According to PBEsol, rocksalt caesium fluoride ((001) biaxial strain, ε∥ = +4.5%, ε⊥ = 0) has a calculated VBM–CBM gap of 4.98 eV. Measurements on unstrained CsF (rocksalt, Fm-3m) find a band gap of 9.9 eV. According to SCAN, anatase TiO2 in I41/amd (+2% uniaxial strain along [110], other dimensions held) has a calculated VBM–CBM gap of 2.47 eV. As measured, unstrained TiO2 (anatase, I41/amd) has a band gap of 3.2 eV (bulk value). According to r²SCAN, ordered W₀.₅Mo₀.₅Al₅ in P312 (4 GPa) has a calculated VBM–CBM gap of 0.00 eV. According to PBE, Ag₂InSn in P6̄m2 has a calculated VBM–CBM gap of 0.00 eV. At the PBEsol level, In₆GaNAs₆ in R3m shows a calculated VBM–CBM gap of 0.00 eV. At the HSEsol level, LaY₂GaO₆ in P3m1 shows a calculated VBM–CBM gap of 3.31 eV. According to HSE06, Hf2S3Se in P3m1 (+3.38% shear strain between [0001] and [11-20]) has a calculated VBM–CBM gap of 1.26 eV. According to PBE0@PBE, alpha-tin(II) selenide in Pnma (-2.4% equibiaxial strain in (100)) (remark: doubtful: the k-points may have missed a band edge, or a crossing of bands) has a calculated VBM–CBM gap of 1.21 eV. Experimentally, unstrained SnSe (orthorhombic Pnma layered) has a band gap of 0.94 eV (powder, 300 K, diffuse reflectance). At the rSCAN level, YInN2 in P4/mmm (on the lattice of YScN2) shows a calculated VBM–CBM gap of 0.22 eV. According to PBEsol, Ti₆Ni₁₆Ge₇ in Fm3̄m ((110) biaxial strain, ε∥ = +3.6%, ε⊥ = 0) has a calculated VBM–CBM gap of 0.00 eV. At the HSE06 level, ordered Sc₀.₆In₀.₄N in I4/mmm (+1% equibiaxial strain in (001)) (remark: doubtful: the k-points may have missed a band edge, or a crossing of bands) shows a calculated VBM–CBM gap of 1.44 eV. At the HSE06@PBE level, T2-MgAl₂C₂ (+2.4% equibiaxial strain in (0001)) shows a calculated VBM–CBM gap of 2.39 eV.